- L12 CoPt₃: AM05 mean atomic volume 14.0 Å³ per atom [measured: volume 14.06 Å³/atom (diffraction)]
- LuCd₄O(BO₃)₃ (Cm): r²SCAN+D3 mean atomic volume 11.6 Å³ per atom [measured: volume 11.77 Å³/atom (293 K, diffraction)]
- Cs2Ag2TiS4 (P42/mcm): AM05 mean atomic volume 27.4 Å³ per atom [measured: volume 27.35 Å³/atom (153 K, diffraction)]
- vacancy-ordered double perovskite cesium hexabromostannate: r²SCAN+D4 mean atomic volume 35.8 Å³ per atom
- rock-salt thorium mononitride: BLYP mean atomic volume 18.0 Å³ per atom [measured: volume 17.07 Å³/atom (diffraction)]
- ZnS2 (Pa-3): r²SCAN+D3 mean atomic volume 17.2 Å³ per atom
- AgBiP₂Se₆ (R3̄): PBE+D3 mean atomic volume 24.8 Å³ per atom [measured: volume 25.30 Å³/atom (293 K, diffraction)]
- RbBa₂P₅O₁₅ (Pc): revPBE+D3 mean atomic volume 15.3 Å³ per atom [measured: volume 14.94 Å³/atom (173 K, diffraction)]
- orthorhombic silver chromate: DFT-r2SCAN mean atomic volume 13.7 Å³ per atom [measured: volume 13.99 Å³/atom (diffraction)]
- boron subphosphide (R3̄m): BLYP mean atomic volume 8.9 Å³ per atom
- wolframite-type manganese molybdate: PBE+U mean atomic volume 12.0 Å³ per atom [measured: MnMoO4 (C2/m): volume 14.23 Å³/atom (diffraction)]
- rock-salt vanadium nitride (Fm3̄m): DFT-PBEsol mean atomic volume 8.4 Å³ per atom [measured: volume 8.77 Å³/atom (diffraction)]